DFT results

Within DFT-r2SCAN, Ga4SiO8 [C2/m] is found to have a bulk modulus of 186 GPa.

Within DFT-r2SCAN, ZnGeF6 [Fm-3m] is found to have a bulk modulus of 100 GPa.

Within DFT-r2SCAN, AuZnGa [F-43m] is found to have a bulk modulus of 98 GPa.

Within DFT-r2SCAN, BaPdGe3 [I4mm] is found to have a bulk modulus of 75 GPa.

Within DFT (LDA), Ti6Ni16Ge7 [Fm-3m] is found to have a bulk modulus of 215 GPa.

IrS4 [P21/c] was studied in r2SCAN+rVV10, where its bulk modulus equals 49 GPa.

YNi3 [R-3m] was studied in DFT-r2SCAN, where its bulk modulus equals 144 GPa.

ScNi3 [Pm-3m] was studied in DFT-r2SCAN, where its bulk modulus equals 162 GPa.

Within r2SCAN+rVV10, La2SnO2S3 [Pnma] is found to have a bulk modulus of 72 GPa.

Th4AlGe [I422] was studied in DFT-r2SCAN, where its bulk modulus equals 73 GPa.

Within DFT-r2SCAN, V2C [P-3m1] is found to have a bulk modulus of 236 GPa.

rhombohedral CuTi2S4 was studied in DFT-r2SCAN, where its bulk modulus equals 97 GPa.

Within DFT-r2SCAN, Sc2CuSb4 [P-4m2] is found to have a bulk modulus of 76 GPa.

Within r2SCAN+rVV10, K3SmCl6 [R3] is found to have a bulk modulus of 18 GPa.

LiMgAsO4 [Pnma] was studied in r2SCAN+rVV10, where its bulk modulus equals 91 GPa.

Y2AsS [R-3m] was studied in DFT-r2SCAN, where its bulk modulus equals 88 GPa.

Within r2SCAN+rVV10, Ac2SnI2 [R-3m] is found to have a bulk modulus of 21 GPa.

BaMg3Pb9 [C2/m] was studied in DFT-r2SCAN, where its bulk modulus equals 39 GPa.

Within r2SCAN+rVV10, CuIn24As7Se48 [P1] is found to have a bulk modulus of 28 GPa.

When Ti2GaN (P63/mmc) is measured, the bulk modulus is 189 GPa (powder, synchrotron XRD in a diamond anvil cell to 50 GPa). Within r2SCAN+rVV10, Ti2GaN [P63/mmc] is found to have a bulk modulus of 176 GPa.

ZrAsTe [Immm] was studied in r2SCAN+rVV10, where its bulk modulus equals 71 GPa.

Within r2SCAN+rVV10, Zn3BeS4 [I-42m] is found to have a bulk modulus of 85 GPa.

HfZr2Se6 [P-3m1] was studied in DFT-r2SCAN, where its bulk modulus equals 25 GPa.

AuMo6Se8 [R-3] was studied in DFT-r2SCAN, where its bulk modulus equals 53 GPa.